Computed values

Q: What does r2SCAN give for CCe3Ga (Pm-3m, No. 221)?
A: The magnetic moment per atom is 0.49 μB per atom.

Task: estimate the r2SCAN result for Fe3Si2 (R-3m, No. 166).
Answer: magnetic moment per atom 0.00 μB per atom

Task: estimate the HSEsol result for Cr7Ho8NO32 (I222, No. 23) (remark: 4f moments left out; the magnetic order is undecided).
Answer: magnetic moment per atom 0.15 μB per atom

Task: estimate the r2SCAN+rVV10 result for Ta8Zn (I4/mmm).
Answer: magnetic moment per atom 0.00 μB per atom

Q: What does r2SCAN+rVV10 give for In2SnTe4 (I-4, No. 82)?
A: The magnetic moment per atom is 0.00 μB per atom.

Q: What does r2SCAN give for C8Hf7Ta (Fm-3m, No. 225)?
A: The magnetic moment per atom is 0.00 μB per atom.

Task: estimate the r2SCAN result for C5MgSc8 (C2/m, No. 12).
Answer: magnetic moment per atom 0.00 μB per atom

Q: What does r2SCAN+rVV10 give for HfTi7N8 (Fm-3m)?
A: The magnetic moment per atom is 0.00 μB per atom.

Q: What does r2SCAN+rVV10 give for C3La2N6 (C2/c, No. 15)?
A: The magnetic moment per atom is 0.00 μB per atom.

Task: estimate the r2SCAN+rVV10 result for Al4LaPt (Cmcm, No. 63).
Answer: magnetic moment per atom 0.00 μB per atom

Q: What does r2SCAN give for C32Si31SnV64 (P-6m2, No. 187)?
A: The magnetic moment per atom is 0.00 μB per atom.

Q: What does r2SCAN give for PrNi5Sn (P63/mmc) (remark: 4f moments left out; the magnetic order is undecided)?
A: The magnetic moment per atom is 0.00 μB per atom.

Q: What does r2SCAN+D4 give for HgC4N2H14Cl4 (P21/c, No. 14)?
A: The magnetic moment per atom is 0.00 μB per atom.

Q: What does r2SCAN+rVV10 give for CrGeTe3 (chromium germanium telluride) (R-3, No. 148)?
A: The magnetic moment per atom is 0.60 μB per atom.
In the lab, CrGeTe3 (R-3) shows a saturation moment per atom of 0.6 μB (layered van der Waals honeycomb, single crystal, 2 K, isothermal magnetization).

Task: estimate the r2SCANh result for Rb2LiAlH6 (P-3m1).
Answer: magnetic moment per atom 0.00 μB per atom

Task: estimate the r2SCAN+rVV10 result for Ge2HfO6 (P42/mnm, No. 136).
Answer: magnetic moment per atom 0.00 μB per atom